{"compound": "orthorhombic CaZrRh2In10", "space_group": "#47", "system": "[001] axis strained uniaxially by -3.6%", "method": "PBE", "electronic DOS in a window of about ±0.4 eV centered on the Fermi energy [states/eV per atom]": 0.409, "E(ε) − E(0) [meV/atom]": 8.570, "σ (uniaxial, tension positive) [GPa]": -3.356}
{"compound": "rock-salt aluminium nitride", "method": "PET-MAD-S 1.6 (machine-learned potential)", "relative energy E_rel (reference: P63/mmc structure) [meV/atom]": 55.77}
{"compound": "trigonal Ni6GeSi2", "space_group": "#157", "system": "in the unit cell of Pd6GeSi2", "method": "LAK", "theoretical energy gap [eV]": 0.00}
{"compound": "Ge2SSe", "space_group": "Pmn21", "method": "HSE06@PBE", "theoretical direct band gap [eV]": 1.633, "lab value": "Ge2SSe (alloy, Pnma): smallest direct gap = 1.38 eV (polarised absorption and photoreflectance)"}
{"compound": "Sr2YSbO6", "space_group": "I4/m", "method": "MACE-MPA-0 (machine-learned potential)", "lowest q = 0 optical phonon frequency ν_opt (minus sign if imaginary) [1/cm]": -87.88}
{"compound": "Mg2SnSiN4", "space_group": "I-4", "method": "PBEsol", "cell volume per atom [A^3/atom]": 12.2}
{"compound": "monoclinic In3As2Sb", "space_group": "#8", "system": "ordered, space group Cm, 44% unlike pairs", "method": "PBEsol", "mass density [g/cm³]": 5.620, "average nearest-neighbor distance ⟨d_NN⟩ [Å]": 2.666, "unit cell dimension a [Å]": 22.90, "length of lattice vector b [Å]": 4.411, "c lattice constant [Å]": 7.642, "β angle of the conventional unit cell [°]": 109.4}
{"compound": "yavapaiite-type BaMoP2O8", "system": "[001] axis strained uniaxially by -2%", "method": "MACE-MPA-0 (machine-learned potential)", "cell volume per atom [A^3/atom]": 14.8, "lab value": "unstrained BaMoP2O8 (C2/m): volume = 14.06 Å³/atom (diffraction)"}
{"compound": "orthorhombic MgGaAlO4", "space_group": "#74", "method": "PBE", "unit cell dimension a [Å]": 5.832, "length of lattice vector b [Å]": 5.913, "c lattice constant [Å]": 8.333, "mass density [g/cm³]": 4.277, "average nearest-neighbor distance ⟨d_NN⟩ [Å]": 1.957, "shortest Al–neighbor distance in the first coordination shell [Å]": 1.937}
{"compound": "tetragonal LuTaO4 (lutetium orthotantalate)", "space_group": "#115", "method": "PBE", "remark": "doubtful: it includes the strain energy of another functional's geometry", "formation energy per atom [eV per atom]": -3.07}
{"compound": "rhombohedral HfTa2WC4", "space_group": "#160", "method": "PBEsol", "cell volume per atom [A^3/atom]": 11.0}
{"compound": "O1-NiO2", "space_group": "P-3m1", "system": "-1% biaxial strain in the (0001) plane", "method": "PET-MAD-S 1.6+D3(BJ) (machine-learned potential)", "cell volume per atom [A^3/atom]": 9.8}